DFT results

We ran PET-OMAD-S (machine-learned potential) on YNiGe₂ (space group Cmcm) and found that its average volume per atom is 17.2 Å^3/atom.
When ScHfNO₂ (space group I2₁2₁2₁) (+1% biaxial strain in the (001) plane) is calculated with MACE-MPA-0 (machine-learned potential), the energy difference ΔE with respect to the unstrained lattice is 3.012 meV atom⁻¹ and the direction-averaged in-plane stress σip (positive for tension) is 3.862 GPa.
We ran rMS-RPBEl on MgHgS₂ (space group P3m1) and found that its E_form is -0.73 eV per atom.
When V₃Ru₂ (space group P4/mmm) (-1% biaxial strain in the (110) plane) is calculated with r2SCAN, the average volume per atom is 13.2 Å^3/atom.
We ran r2SCAN on ScInGaTiO6 (space group R3) (on the lattice of ScInGaCrO6) and found that its mean nearest-neighbor separation is 1.981 angstrom and its average distance from the Ti site to its 6 nearest neighbors is 2.037 angstrom.
When AlBiO3 (space group C2/m) is calculated with r2SCAN (remark: doubtful: two programs disagree under PBEsol), the conduction-band effective mass is 0.73 m_0.
When 1T-CrTe₂ (space group P3̄m1) is calculated with TPSS, the net magnetic moment μ is 0.84 μB/atom. When it is measured, the saturation moment per atom is 0.5667 μB.
We ran MACE-MPA-0+D3(BJ) (machine-learned potential) on Ba₂Ca₂Hg₂AsPBi₂ (space group Cm) and found that its lowest optical phonon frequency at Γ (imaginary shown as negative) is 37.35 cm^-1.
When W₂MoSiC₄ (space group P3m1) is calculated with PBEsol, the density of states N(E) averaged over approximately EF ± 0.4 eV is 0.506 states/eV per atom.
We ran PBEsol+U on FeIn₂SnO₆ (space group R3̄) (spins ferromagnetic) and found that its density of states N(E) averaged over approximately EF ± 0.4 eV is 0.259 states/eV per atom, its spin polarization ratio near the Fermi energy is -85.73 % and its largest on-site spin moment is 3.990 Bohr magnetons.
We ran PBEsol on LuVNO (space group P4/mmm) and found that its E_form is -1.82 eV per atom.
When c-Hf₃N₄ (+2.4% uniaxial strain along [111]) is calculated with PBEsol, the average volume per atom is 10.6 Å^3/atom. Experiment gives unstrained Hf3N4 (I-43d) a volume of 10.75 Å³/atom (diffraction).
We ran MS1 on CeIrGe₃ (space group I4mm) and found that its density of states N(E) averaged over approximately EF ± 0.2 eV is 0.388 states/eV per atom, its spin polarization ratio near the Fermi energy is 25.67 % and its largest on-site spin moment is 0.858 Bohr magnetons. In the lab, it shows an ordered moment of 0.62 μB (for Ce, 1.5 K, powder neutron diffraction).
When Co₃AlNi₄ (space group P2/m) is calculated with r2SCAN (remark: doubtful: it includes the strain energy of another functional's geometry), the E_form is -0.12 eV per atom.
When Cd₃SiO (space group Imma) is calculated with N12 (remark: doubtful: it includes the strain energy of another functional's geometry), the E_form is -0.07 eV per atom.
When MnTe₂ (space group Pnnm) is calculated with PET-OMat-S (machine-learned potential), the K0 is 139 GPa. In the lab, MnTe2 (pyrite, Pa-3) shows a bulk modulus of 32.4 GPa.
We ran v2-sregTM on V₂MoO₈ (space group Cmm2) and found that its absorption edge at α = 10 μm⁻¹ is 2.430 eV, its optical reflectance for 589 nm light is 26.17 %, its 589 nm refractive index is 3.076, its extinction coefficient k at 589 nm is 0.223, its 193 nm refractive index is 1.878 and its extinction coefficient k at 193 nm is 1.502.
We ran MEAM (force field) on Pt₅Ni₇ (space group P2) and found that its lowest optical phonon frequency at Γ (imaginary shown as negative) is 70.39 cm^-1.
We ran PBEsol on a sheet of TiS2 (+2% biaxial strain in its plane) and found that its energy difference ΔE with respect to the unstrained lattice is 7.373 meV atom⁻¹ and its average in-plane stress (tensile positive) is 1.745 N/m.
We ran HSEsol on ScPt6Cd (space group P4/mmm) and found that its c33 is 307.4 GPa, its c44 is 106.2 GPa, its ν_VRH is 0.341, its aggregate compressional wave velocity VP is 4.392 km s⁻¹, its isotropic aggregate VS is 2.158 km s⁻¹ and its Debye temperature ΘD from the average sound velocity is 290.0 K.
When Sr₂Sc₂O₅ (space group C2/m) is calculated with TASK, the calculated band-gap energy is 5.01 eV.
We ran PBEsol+DMFT on full-Heusler MnCo₂Ge and found that its largest long-lived d-shell local moment in the paramagnetic state is 3.368 Bohr magnetons and its largest instantaneous d-electron local moment is 3.554 Bohr magnetons.
We ran PET-OMat-S (machine-learned potential) on D019 WCo3 (space group P63/mmc) (+1.6% biaxial strain in the (10-10) plane) and found that its energy difference ΔE with respect to the unstrained lattice is 8.770 meV atom⁻¹ and its direction-averaged in-plane stress σip (positive for tension) is 7.403 GPa.
We ran PBEsol on Ca2ZnSO6 (space group R-3) and found that its K0 is 160 GPa.